{"formula": "AlBN2", "sg": "P3m1", "case": "(11-20) surface, 4.3 Å slab", "xc": "DFT (LDA)", "ionization potential [eV]": 5.23}
{"formula": "Ca2PbO4", "sg": "Pbam", "case": "(010) surface, 9.7 Å film", "xc": "DFT-PBE", "remark": "doubtful: it includes the strain energy of another functional's geometry", "E_surf [J m⁻²]": 1.14}
{"formula": "zinc chromium sulfide ZnCr2S4", "sg": "I41/amd", "case": "Zn-site In (In_Zn), 1 out of 4", "xc": "DFT-PBE", "substitutional energy [eV]": 0.94}
{"formula": "yttrium scandium indium nitride Y2Sc2InN5", "sg": "Cm", "case": "neutral In-on-Sc antisite (In_Sc) (site 2 of 2), 30-atom host supercell, chemical potentials taken from the elemental phases", "xc": "DFT-PBEsol", "formation enthalpy [eV]": 4.36}
{"formula": "titanium ruthenium telluride TiRuTe", "sg": "F-43m", "case": "Te-site Sb (Sb_Te), 1 out of 8", "xc": "DFT-PBEsol", "substitutional energy [eV]": 0.46}
{"formula": "beta-Zr2N2S", "xc": "HSE03", "computed widest DOS gap near the Fermi level EF [eV]": 1.235, "computed HOMO-LUMO energy gap ΔEHL [eV]": 1.235, "experimental value": "Zr2N2S (P63/mmc): optical gap = 2.9 eV (film, nanostructure, 99 nm, ellipsometry)"}
{"formula": "Pt3S2Se4", "sg": "C2/m", "xc": "PBE+D3(BJ)", "mean interlayer d-spacing [angstrom]": 4.781}
{"formula": "GeSi3", "sg": "R3m", "case": "neutral vacancy on the Si sublattice (V_Si) (next to 3 Ge and 1 Si), biaxial ε∥ = +1% in (0001) ({111} in cubic indices), 52 atoms/cell", "xc": "DFT-PBEsol", "average nearest-neighbor outward relaxation at the defect site [angstrom]": -0.307, "largest displacement magnitude among host-lattice atoms [angstrom]": 0.331}
{"formula": "HfC", "case": "(110) film, about 10 Å thick", "xc": "DFT-PBE", "E_vac − EF [eV]": 3.53}
{"formula": "strontium titanium nickel antimonide SrTiNi2Sb2", "sg": "R3m", "xc": "MACE-MPA-0 (machine-learned potential)", "Voigt–Reuss–Hill shear modulus [GPa]": 36.77, "VRH Young's modulus [GPa]": 93.55, "elastic tensor component C11 [GPa]": 134.7, "elastic tensor component C12 [GPa]": 53.31, "elastic tensor component C13 [GPa]": 41.05, "elastic tensor component C33 [GPa]": 90.86}
{"formula": "AlGa2PAs2", "sg": "P3m1", "xc": "DFT-PBE", "harmonic mean of the directional hole effective masses [m₀]": 0.146, "Voigt–Reuss–Hill shear modulus [GPa]": 43.23, "VRH Young's modulus [GPa]": 107.0, "elastic tensor component C11 [GPa]": 132.6, "elastic tensor component C12 [GPa]": 39.19}
{"formula": "PdNiGeSi", "sg": "Pmc21", "case": "(010) surface, 12.1 Å film", "xc": "DFT-PBE", "E_surf [J m⁻²]": 1.41}
{"formula": "cobalt nickel silicide Co3NiSi2", "sg": "P21/m", "case": "(010) surface, 5.5 Å slab", "xc": "r2SCAN+rVV10", "computed band-gap energy [eV]": 0.00}
{"formula": "Zn4S3Se", "sg": "Amm2", "xc": "MACE-MPA-0 (machine-learned potential)", "cell volume per atom [Å³/atom]": 21.1}
{"formula": "IrRh2", "sg": "P-3m1", "case": "Ag substituting for Ir, under -1.6% of biaxial strain in the (0001) plane ({111} on the underlying cubic axes), 25% Ag", "xc": "DFT-PBE", "density of electronic states g(E) within roughly 0.4 eV on either side of the Fermi level [states/eV per atom]": 1.353}
{"formula": "InGaS2", "sg": "P63mc", "case": "sheet, 4 layers", "xc": "optB88-vdW", "remark": "doubtful", "ionization potential [eV]": 6.30}
{"formula": "tin germanide SnGe", "sg": "P-3m1", "case": "Ge-site Sb (Sb_Ge), 1 out of 18", "xc": "DFT-PBEsol", "substitutional energy [eV]": 0.27}
{"formula": "hafnium zirconium oxide HfZr3O8", "sg": "Pmm2", "case": "neutral vacancy on the Zr sublattice (V_Zr) (site 1 of 2), 24-atom host supercell", "xc": "DFT-PBEsol", "average nearest-neighbor outward relaxation at the defect site [angstrom]": 0.212, "largest displacement magnitude among host-lattice atoms [angstrom]": 0.282}
{"formula": "SnGe5Si2", "sg": "P3m1", "case": "neutral vacancy on the Ge sublattice (V_Ge) (site 4 of 5), 32-atom host supercell, chemical potentials taken from the elemental phases", "xc": "DFT-PBE", "formation enthalpy [eV]": 2.06}
{"formula": "Ga2PAs", "sg": "C2/m", "case": "(001) surface, 13.4 Å slab", "xc": "DFT-PBEsol", "computed band-gap energy [eV]": 0.00, "experimental value": "bulk GaP0.5As0.5 (alloy, F-43m): band gap = 2.05 eV"}
{"formula": "Pb2Sn2Ge4SeS7", "sg": "Cm", "xc": "rVV10", "cell volume per atom [Å³/atom]": 24.6}
{"formula": "beryllium magnesium oxide BeMgO2", "sg": "P3m1", "xc": "DFT-PBE", "lattice constant a [angstrom]": 3.031, "lattice parameter c [angstrom]": 4.845}
{"formula": "Ir2PtCuAl4 intermetallic", "sg": "Pm", "case": "neutral vacancy on the Cu sublattice (V_Cu), 32-atom host supercell", "xc": "DFT-PBE", "average nearest-neighbor outward relaxation at the defect site [angstrom]": -0.016, "largest displacement magnitude among host-lattice atoms [angstrom]": 0.076}
{"formula": "Sn2GeSe6", "sg": "C2/m", "xc": "PBE+D3(BJ)", "mean interlayer d-spacing [angstrom]": 6.010}